crystal; space group; system; experimental value; theory; theoretical band gap Eg [eV]
WMoS4; P-6m2, No. 187; +1.5% isotropic strain within the (0001) plane; unstrained WMoS4 (alloy, P63/mmc): band gap = 1.4 eV (photoluminescence at ambient conditions); HSE06@PBE; 1.26
BaSrSbCl; P4/mmm, No. 123; -; -; DFT-LDA; 0.00